Computed values

When GaAl6As7 (R3m) is calculated with PBEsol, the bulk modulus K is 72 GPa.
When SnSiP2 (I-42d) is calculated with vdW-DF2, the formation enthalpy is 0.04 eV atom⁻¹.
When MgGa2GeN4 (Pm) is calculated with mBEEF, the effective mass of electrons is 0.20 m₀.
In the lab, Cl (Cmce) at ambient pressure shows a volume of 29.05 Å³/atom (diffraction). When Cl (Fmmm) (pressurized to 2 GPa) is calculated with r²SCAN+D3(BJ), the average volume per atom is 24.9 Å³ per atom.